{"compound": "Li2Zn2O3", "space_group": "C2/m", "method": "r2SCAN", "V/N [A^3/atom]": 11.8}
{"compound": "Hg₃Ga₂Te₅Cl₂", "space_group": "Amm2, orthorhombic", "method": "vdW-DF-cx", "V/N [A^3/atom]": 31.7}
{"compound": "γ-tungstic oxide", "method": "r2SCAN", "remark": "without LO-TO splitting", "ω_max(Γ) [1/cm]": 1075}
{"compound": "dolomite-type barium titanium borate", "space_group": "R3̄, rhombohedral", "system": "temperature: 300", "method": "r2SCAN", "LTC in the direction of easiest heat flow at 300 K from the phonon Boltzmann equation at the r2SCAN level [W/m-K]": 3.45, "smallest principal value of the lattice thermal conductivity tensor at 300 K from the Boltzmann transport equation with r²SCAN [W/m-K]": 0.86, "ratio of largest to smallest principal lattice thermal conductivity at 300 K from the phonon Boltzmann equation at the r²SCAN level": 4.02, "average lattice thermal conductivity κ_L at 300 K without isotope scattering (Boltzmann transport equation, r2SCAN) [W/m-K]": 2.62, "average frequency-normalised phonon broadening at 300 K at the r2SCAN level [%]": 5.2, "κ-weighted median phonon MFP (r2SCAN, BTE, 300 K) [nm]": 2.1}
{"compound": "NaNiF₃ (sodium nickel trifluoride)", "space_group": "Pm3̄m, cubic", "method": "r2SCAN+U", "magnetization M [Bohr magnetons per atom]": 0.00, "expt.": "NaNiF3 (phase not stated): saturation moment per atom = 0.0118 μB (in a saturating field, 77 K, weak ferromagnetic moment of canted antiferromagnet)"}
{"compound": "Li₂RhAs", "space_group": "F4̄3m, cubic", "method": "r2SCAN, from the optical spectrum", "plasma frequency of the conduction electrons [eV]": 6.35}
{"compound": "Li₄(O₂)F₃", "space_group": "R3̄m, rhombohedral", "method": "PBEsol", "formation energy from the elements [eV/atom]": -2.29}
{"compound": "ScTaCN", "space_group": "P4/nmm, tetragonal", "method": "r2SCAN+rVV10", "V/N [A^3/atom]": 11.1}
{"compound": "ZnPO₃I", "space_group": "P2₁, monoclinic", "method": "r2SCAN+rVV10", "crystallographic density D_x [g/cc]": 3.73, "decomposition energy (negative if stable) [meV/atom]": 49, "atomization energy per atom [eV/atom]": 4.35}
{"compound": "CsZnAs", "space_group": "Cmce, orthorhombic", "method": "r2SCAN+rVV10 with independent particles and HSE06's gap", "independent-particle electronic dielectric constant": 7.51, "spread in the absorption edge across light polarizations [eV]": 0.74, "theoretical maximum solar cell efficiency for a film 500 nm thick [%]": 28.5, "linear absorption coefficient at a wavelength of 589 nm [per μm]": 11.04}
{"compound": "D023 hafnium trialuminide", "method": "r2SCAN+rVV10", "spin polarization of the current (negative for minority spin) [%]": 0.0, "root-mean-square band velocity at E_F [10⁵ m/s]": 7.32, "ħω_p (minimum over directions) [eV]": 3.68, "product of bulk resistivity and electron mean free path [10⁻¹⁶ Ω m²]": 17.8, "product of bulk resistivity and mean free path along the most favourable axis [10⁻¹⁶ Ω m²]": 14.9, "ρλ along the worst axis [10⁻¹⁶ Ω m²]": 28.8}
{"compound": "WSi₂As₂P₂", "space_group": "R3m, rhombohedral", "method": "r2SCAN+rVV10", "V/N [A^3/atom]": 19.9}
{"compound": "delafossite LuAgO₂", "method": "r2SCAN+rVV10", "magnetization M [Bohr magnetons per atom]": 0.00}
{"compound": "BaBeCl4", "space_group": "I-4", "method": "r2SCAN+rVV10", "magnetization M [Bohr magnetons per atom]": 0.00}
{"compound": "LaMnO3", "space_group": "R-3c", "method": "HSE06", "theoretical bandgap [eV]": 0.00, "expt.": "LaMnO3 (perovskite, Pnma): band gap = 1.1 eV (optical measurements)"}
{"compound": "Ge₂TeI₂", "space_group": "R3m, rhombohedral", "method": "vdW-DF-cx", "crystallographic density D_x [g/cc]": 5.55}
{"compound": "TlPt2S3", "space_group": "P-3m1", "method": "a calculation of effective masses (r2SCAN on HSE06's structure, without spin-orbit coupling)", "avg. m_h* [m_0]": 0.97, "electron DOS mass [m_0]": 1.84, "electron effective mass in the lightest direction [m_0]": 0.50, "electron effective mass in the heaviest direction [m_0]": 0.58, "energy separation to the next conduction band at the CBM [eV]": 0.64, "hole density-of-states effective mass [m_0]": 2.39}
{"compound": "K2Ga3Se4", "space_group": "P-6m2", "method": "HSE06", "theoretical bandgap [eV]": 1.85}
{"compound": "ScOBr (scandium oxide bromide)", "space_group": "Cmcm, orthorhombic", "method": "r2SCAN+D4", "V/N [A^3/atom]": 21.4, "expt.": "ScOBr (Pmmn): volume = 20.36 Å³/atom (293 K, diffraction)"}
{"compound": "Ta₂MoOs", "space_group": "Fm3̄m, cubic", "method": "PBEsol", "maximum-to-minimum directional resistivity ratio": 1.00, "phonon contribution to the resistivity at T = 300 K along the best-conducting axis [micro-ohm cm]": 7.32, "resistivity of a square wire of width 8 nm at 300 K [micro-ohm cm]": 26.7, "Drude scattering time τ at 300 K [fs]": 31.8, "plasma frequency (PBEsol) [eV]": 4.59, "resistivity due to phonon scattering at 77 K, calculated with Ziman's formula [micro-ohm cm]": 0.94}
{"compound": "Au2CdIn2", "space_group": "P63/mmc", "method": "r2SCAN", "V/N [A^3/atom]": 23.1}
{"compound": "Rb₂GeI₂Br₂", "space_group": "Fmm2, orthorhombic", "method": "r2SCAN+rVV10", "magnetization M [Bohr magnetons per atom]": 0.00}
{"compound": "Pt₄Ag₄Cd", "space_group": "I4/mmm, tetragonal", "method": "r2SCAN", "magnetization M [Bohr magnetons per atom]": 0.00}
{"compound": "FeIr₄Zn₃", "space_group": "Im3̄m, cubic", "method": "r2SCAN, from the Fermi surface", "⟨ħω_p⟩ [eV]": 5.23}